Simulation summary

We ran DFT-PBEsol on ordered HgS0.5Se0.5 in Cm, monoclinic (+0.8% isotropic strain within the (010) plane) and found that its length of lattice vector a is 15.83 Å, its b-axis length is 4.212 Å, its c is 7.424 Å, its ρ_calc is 7.777 g/cm^3, its nearest-neighbor distance averaged over all atoms is 2.583 Å and its minimum first-shell coordination distance d_min of S is 2.558 Å.

When scandium sesquioxide in R-3c, rhombohedral is calculated with DFT-PBEsol, the ρ_calc is 3.957 g/cm^3, the nearest-neighbor distance averaged over all atoms is 2.060 Å, the length of lattice vector a is 5.322 Å, the c is 14.15 Å and the mean distance between the scandium site and the 6 closest atoms is 2.123 Å. When Sc2O3 (body-centred cubic, Ia-3) is measured, the density is 3.864 g/cm³.

When La2FeScO6 in P4/mmm, tetragonal (P = 3 GPa) is calculated with DFT-PBEsol, the volume is 11.8 A^3/atom.

When a free-standing 2D crystal of ordered InSe0.5S0.5 (ε_biax = -1.2% in plane) is calculated with HSE06@PBE, the calculated Eg is 2.58 eV.

When dyscrasite (Ag3Sb) in Pmm2, orthorhombic (+1.6% axial strain in the [100] direction) is calculated with LAK, the density of states within about 0.2 eV of the Fermi energy is 0.277 states/eV per atom and the mean carrier speed at the Fermi energy is 9.136 10⁵ m/s.

When GaScO3 in R3c is calculated with MACE-MPA-0+D3(BJ) (machine-learned potential), the volume is 10.7 A^3/atom.

When Na4ZnTe2Cl2 in I4/mmm, tetragonal is calculated with SevenNet-l3i5 (machine-learned potential), the bulk modulus K is 19 GPa.

When lead silicofluoride in R-3, rhombohedral ((10-10) plane strained biaxially by +1%, remaining dimensions unchanged) is calculated with DFT (LDA), the nearest-neighbor distance averaged over all atoms is 1.781 Å, the minimum first-shell coordination distance d_min of Pb is 2.460 Å and the maximum first-shell Pb–neighbour separation r_max is 2.467 Å.

We ran r²SCAN+SOC on Zr5CuPb3 in P63/mcm, hexagonal and found that its density of states within about 0.4 eV of the Fermi energy is 0.736 states/eV per atom.

When GaAlP2 in P3m1 is calculated with DFT-PBEsol, the length of lattice vector a is 3.847 Å, the c is 6.334 Å, the ρ_calc is 3.245 g/cm^3 and the nearest-neighbor distance averaged over all atoms is 2.359 Å.

We ran PBEsol+D3 on 2H-stannic sulfide (-2.4% axial strain in the [1-100] direction) and found that its calculated lowest direct bandgap is 1.755 eV. Experimentally, unstrained SnS2 (P-3m1) has a smallest direct gap of 2.88 eV (optical measurement).

When ordered Cd0.5Zn0.5Te in R3m, rhombohedral is calculated with DFT-PBEsol, the volume is 31.1 A^3/atom.

We ran PET-OMAD-S (machine-learned potential) on CsKAgScCl6 in F-43m, cubic and found that its wavenumber of the lowest-lying optical phonon at the Brillouin zone centre (negative if imaginary) is -40.59 cm-1.

When WNb3 in P4/mmm (+0.8% biaxial strain in the (100) plane) is calculated with DFT-PBEsol (remark: without LO-TO splitting), the highest optical phonon frequency at Γ is 242 cm-1.

When Mo2PtAg in Pmm2, orthorhombic (-1.2% axial strain in the [010] direction) is calculated with DFT (LDA), the length of lattice vector a is 2.703 Å, the b-axis length is 4.432 Å, the c is 4.978 Å, the ρ_calc is 13.78 g/cm^3, the nearest-neighbor distance averaged over all atoms is 2.693 Å and the minimum first-shell coordination distance d_min of Ag is 2.703 Å.

When BaMnSb2 in I4/mmm is calculated with DFT-PBEsol (remark: not the ground state; doubtful), the density of states within about 0.2 eV of the Fermi energy is 0.788 states/eV per atom.

When a sheet of InSbTe3 (+1.5% biaxial strain in its plane) is calculated with DFT-PBEsol (remark: doubtful), the VBM depth below vacuum is 4.97 eV.

When CdNiO2 in R-3m, rhombohedral is calculated with DFT-PBEsol, the volume is 10.8 A^3/atom.

We ran Stillinger-Weber (force field) on a sheet of W2MoS3Se3 (+3.6% uniaxial strain in its plane, at right angles to a shortest lattice vector, other dimensions held) and found that its total energy per atom referenced to zero strain is 13.81 meV/atom and its 2D uniaxial stress σ (positive in tension) is 3.976 N/m.

We ran DFT (LDA) on ZrTi2VSi4 in Pmmm, orthorhombic (P = 6 GPa) and found that its density of states within about 0.2 eV of the Fermi energy is 0.568 states/eV per atom.

When HfSnTe2Se2 in C2, monoclinic is calculated with PET-MAD-S 1.6+D3(BJ) (machine-learned potential), the modulus of rigidity (Hill average) is 8.76 GPa, the Young's modulus (Voigt–Reuss–Hill average) is 22.04 GPa, the ν_VRH is 0.258, the polycrystalline longitudinal sound velocity is 2.173 km/s, the isotropic aggregate VS is 1.242 km/s and the θD from elastic constants is 126.1 K.

When Na6CS in Pmmm (at 4.5 GPa) is calculated with DFT-PBEsol, the volume is 22.4 A^3/atom.

When Cd2SeS in P63mc is calculated with MS2, the enthalpy of formation is -0.59 eV atom⁻¹.

When aluminium arsenide ((001) plane strained biaxially by -4.5%, remaining dimensions unchanged) is calculated with GFN1-xTB (tight binding), the total energy per atom referenced to zero strain is 45.94 meV/atom and the mean in-plane normal stress in the tension-positive convention is -8.489 GPa.